Q: What does r²SCAN give for As₂O₆Pb (space group #162)?
A: The net spin moment is 0.0 μ_B/atom.

Task: estimate the r2SCAN's bands fitted to HSE06's (with spin-orbit coupling) result for rhombohedral CuO₂Sc (temperature: 300, bands: hse06, carriers: holes, doping: 19).
Answer: E_g of the adopted band structure in HSE06 with spin-orbit interaction 3.62 eV

Q: What does GGA-PBE give for PbPt₂Te₃ (space group #156)?
A: The volumetric mass density is 10.17 g cm⁻³, the energy relative to competing phases is 38 meV per atom, the crystal binding energy relative to isolated atoms is 3.87 eV atom⁻¹ and the Fermi-level density of states is 0.39 per eV per atom.

Task: estimate the GGA-PBEsol result for RhSi (space group Pnma).
Answer: V/N 13 Å³/atom
In experiments on RhSi (P21/c), the volume is 13.04 Å³/atom (diffraction).